Computed values

- In3GaPSb3 (Amm2): PET-MAD-S 1.6 (machine-learned potential) (remark: without LO-TO splitting) top zone-centre optical mode 290 cm-1
- RuCo (R3̄m): PBEsol (remark: not the ground state) mean density of states in a window of roughly ±0.2 eV centred on EF 1.379 states/eV per atom, mean Fermi speed 4.057 10⁵ m/s, spin polarization P close to the Fermi level -7.78 %, maximum local spin moment 0.917 μB
- Nb₂CS MAX phase: LDA (remark: doubtful: it includes the strain energy of another functional's geometry) ΔHf -1.05 eV/atom
- ordered PbS₀.₇₅Se₀.₂₅ (P2/c): optB86b-vdW (remark: doubtful: it includes the strain energy of another functional's geometry) ΔHf -0.65 eV/atom
- Fe3Co8Pd (P2/m), +2% biaxial strain in the (010) plane, other dimensions held: PBEsol (remark: doubtful) E_strain 12.14 meV/atom
- SnGe3Se4 (Pm): rev-vdW-DF2 (remark: doubtful) a 4.437 angstrom, shortest Sn–X distance (X in the first shell) 2.787 angstrom
- zinc-blende gallium monoarsenide, (001) plane strained biaxially by -2.4%: PBE+D2 (remark: doubtful) average of the two in-plane principal stresses (tension taken as positive) -3.282 GPa
- Sr₃ZrTiRuO₉ (P3m1), uniaxial [0001] strain of -2.4%, laterally clamped: r2SCAN net magnetization 0.13 μB/atom
- CdHgZnS3 (Imm2): PET-OMAD-S (machine-learned potential) incompressibility 64 GPa
- GeSnSTe (P4/mmm), at 8 GPa: r2SCAN a 4.080 angstrom, cell length c 5.622 angstrom, density 6.227 g/cm³, mean nearest-neighbor separation 2.811 angstrom, shortest Sn–X distance (X in the first shell) 2.811 angstrom, first-shell Sn bond distance (max.) 2.885 angstrom
- ordered MgS₀.₇₅Te₀.₂₅ (P3m1): PBEsol+D3 electron effective mass m* 0.24 m_e
- LiBF4 (Cmcm): r2SCAN static dielectric constant ε0 4.8
- AlInGa₆P₂As₆ (Cm), sheared by +0.75% between the [100] and [010] axes: RPBE computed band gap 0.88 eV
- MoCo₂ (Fd3̄m), +0.75% [001] uniaxial strain: LDA net magnetization 0.00 μB/atom
- ordered Ta₀.₅Nb₀.₅Se₄ (P422), (001) plane strained biaxially by +1.6%: PBE out-of-plane strain ε⊥ for the (001) orientation -0.321 %
- PdNi (R-3m): LDA mean density of states in a window of roughly ±0.2 eV centred on EF 1.632 states/eV per atom, mean Fermi speed 2.910 10⁵ m/s, spin polarization P close to the Fermi level -70.32 %, maximum local spin moment 0.748 μB
- hexagonal boron nitride: GW (G0W0@PBE) computed smallest valence-to-conduction band gap at the same k-point 4.937 eV [experiment: BN (hexagonal (h-BN), P63/mmc): smallest direct gap 6.45 eV (film, doped, 300 K, photocurrent excitation spectroscopy)]
- Co4B3 (C2/c), +3% biaxial strain in the (100) plane, other dimensions held: MACE-MPA-0 (machine-learned potential) E_strain 23.17 meV/atom, average of the two in-plane principal stresses (tension taken as positive) 13.59 GPa
- InSnO₃Br (Pmmm), (001) plane strained biaxially by +0.8%: PBEsol (remark: doubtful) mean density of states in a window of roughly ±0.2 eV centred on EF 0.127 states/eV per atom
- MgSnAs₂ (R3m), +1.5% [0001] uniaxial strain: LDA (remark: doubtful) mean density of states in a window of roughly ±0.2 eV centred on EF 0.109 states/eV per atom
- CaFeSi (P6₃/mmc): PBE a 3.973 angstrom, cell length c 25.64 angstrom
- NiAl₂ (Fm3̄m): PBEsol mean density of states in a window of roughly ±0.2 eV centred on EF 0.429 states/eV per atom, mean Fermi speed 8.993 10⁵ m/s
- AuCu₂Sn (Amm2), (001) plane strained biaxially by -1%: PBE first-shell Sn bond distance (max.) 3.205 angstrom, out-of-plane strain ε⊥ for the (001) orientation 1.855 %
- ordered In₀.₅Al₀.₅N (P3m1), (0001) plane strained biaxially by -2%: PBE a 3.270 angstrom, cell length c 5.566 angstrom, density 5.471 g/cm³, mean nearest-neighbor separation 1.955 angstrom, shortest N–X distance (X in the first shell) 1.873 angstrom, first-shell N bond distance (max.) 2.196 angstrom
- BaPbHf₂O₆ (P4/mmm): r²SCAN+rVV10 V/N 14.2 Å^3/atom
- fcc cobalt metal: PBE elastic stiffness constant C12 170.1 GPa, elastic stiffness constant C44 144.3 GPa, maximum local spin moment 1.738 μB, VRH Poisson's ratio 0.291, polycrystalline P-wave velocity 6.237 km/s, transverse elastic wave velocity in the polycrystal 3.388 km/s [experiment: C12 160 GPa (298 K), C44 92 GPa (298 K), Poisson's ratio 0.337 (β (fcc), 298 K); Co (P63/mmc): longitudinal speed of sound 5.88 km/s (293 K), transverse speed of sound 3000 m/s; Co (cubic close-packed (fcc), nanocrystalline, Fm-3m): ordered moment 1.8 μB (film, 21.6 nm, for Co, 300 K, SQUID magnetometry)]
- Pb₆SSe₃Te₂ (Pm): PBEsol V/N 29.5 Å^3/atom
- BP (boron monophosphide), 2D form: HSEsol computed smallest valence-to-conduction band gap at the same k-point 1.339 eV
- Ruddlesden-Popper Sr2TiO4 (I4/mmm), +0.75% biaxial strain in the (100) plane: r2SCAN V/N 13.7 Å^3/atom [experiment: unstrained Sr2TiO4 (I4/mmm): volume 13.58 Å³/atom (diffraction)]
- L10 NiPt (P4/mmm): r2SCAN (remark: doubtful) net magnetization 0.62 μB/atom [experiment: Ni0.5Pt0.5 (alloy, Fm-3m): saturation moment per atom 0.22 μB (average moment per atom)]
- InScSe₃ (P6₃/mmc): PBE (remark: without LO-TO splitting) top zone-centre optical mode 296 cm-1
- MoReS2Te2 (Imm2), +2.4% biaxial strain in the (001) plane: r2SCAN first-shell Re bond distance (max.) 2.349 angstrom, out-of-plane strain ε⊥ for the (001) orientation -3.285 %